Simulation summary

C26H26Br2N2Te3 (space group P-1) was studied in PBEsol+D3(BJ) (remark: doubtful), where its hole mass (harmonic mean over directions) equals 3.052 m_e.
When unstrained TiS3 (P21/m) is measured, the hole mass is 0.95 m_e (along b, nano-ARPES). titanium trisulfide (TiS3) (space group P21/m) (sheared by +1.5% between the [010] and [001] axes) was studied in r²SCAN+D3(BJ) (remark: doubtful), where its hole mass (harmonic mean over directions) equals 0.699 m_e.
Within r²SCAN, AgCdAlTe3 (space group Cm) ((001) in-plane biaxial strain of +1.6%, no out-of-plane cell relaxation) (remark: doubtful) is found to have a hole mass (harmonic mean over directions) of 0.672 m_e.
SnTeS4 (space group P2/m) was studied in N12 (remark: doubtful), where its hole mass (harmonic mean over directions) equals 0.759 m_e.
MgHg2Zn2Te5 (space group Imm2) was studied in PBEsol, where its hole mass (harmonic mean over directions) equals 0.115 m_e.
In2PbCl2Br2 (space group C2/m) (ε_biax = +1.2% in the (001) plane) was studied in r²SCAN+rVV10, where its hole mass (harmonic mean over directions) equals 0.714 m_e, its energy relative to the unstrained cell equals 0.501 meV/atom and its mean in-plane stress, positive in tension equals 0.158 GPa.
Within BLYP, MgZn3STe3 (space group Amm2) (uniaxially strained by +1% along [100]) is found to have a hole mass (harmonic mean over directions) of 0.268 m_e.
Within r²SCAN, gallium tantalate (GaTaO4) (space group C2/m) is found to have a hole mass (harmonic mean over directions) of 2.685 m_e.
C6H5NS3 (space group P21/m) (at 1 GPa) was studied in r²SCAN (remark: doubtful), where its hole mass (harmonic mean over directions) equals 3.260 m_e.
α-cristobalite germanium dioxide was studied in AK13, where its hole mass (harmonic mean over directions) equals 3.550 m_e.
As measured, unstrained SiC (6H, P63mc) has a hole mass of 1 m_e (single overall value). Within PBEsol, 15R-silicon carbide (uniaxially strained by +0.8% along [1-100]) is found to have a hole mass (harmonic mean over directions) of 0.616 m_e, an energy relative to the unstrained cell of 0.939 meV/atom and a uniaxial stress, positive in tension of 3.688 GPa.
Within vdW-DF2, Si3CO8 (space group C2) (remark: doubtful) is found to have a hole mass (harmonic mean over directions) of 5.062 m_e.
Ga3AlAs4 (space group Cm) was studied in r²SCAN, where its hole mass (harmonic mean over directions) equals 0.182 m_e.
ZnAlAsSe (space group R3m) was studied in BEEF-vdW, where its hole mass (harmonic mean over directions) equals 0.239 m_e.
Within r²SCAN+rVV10, monoclinic benzene (C6H6) (space group P21/c) (at 2 GPa) (remark: doubtful) is found to have a hole mass (harmonic mean over directions) of 2.103 m_e.
Within PBEsol, K2ZrPoO6 (space group Fm-3m) (remark: doubtful) is found to have a hole mass (harmonic mean over directions) of 1.430 m_e.
Within PBEsol, Y3GaO6 (space group Cmc21) (ε_biax = -1% in the (001) plane) (remark: doubtful) is found to have a hole mass (harmonic mean over directions) of 2.020 m_e.
C6H4BCl3N2Te (space group C2/m) (on the lattice of C6H4BCl3N2Se) was studied in r²SCAN+D3(BJ)+SOC (remark: doubtful), where its hole mass (harmonic mean over directions) equals 1.206 m_e.
Within PBEsol, SrZnGe2O6 (space group R-3) is found to have a hole mass (harmonic mean over directions) of 2.158 m_e, a shear modulus (Hill average) of 53.59 GPa, a Young's modulus (Hill average) of 138.6 GPa, an elastic constant C11 of 263.6 GPa and an elastic constant C12 of 94.11 GPa.
BaAl2TiO6 (space group R-3) was studied in HLE16 (remark: doubtful), where its hole mass (harmonic mean over directions) equals 2.722 m_e.
Cu4CdHgBr8 (space group Amm2) was studied in r²SCAN+D3(BJ), where its hole mass (harmonic mean over directions) equals 0.953 m_e.
MgAl2SiO6 (space group R-3) was studied in optB88-vdW, where its hole mass (harmonic mean over directions) equals 1.964 m_e.
Zn3Al2S5Se (space group R3) was studied in PBEsol, where its hole mass (harmonic mean over directions) equals 1.092 m_e and its median energy of the optical transitions equals 6.052 eV.
ordered GeTe0.5S1.5 (space group C2) was studied in AM05 (remark: doubtful), where its hole mass (harmonic mean over directions) equals 1.440 m_e.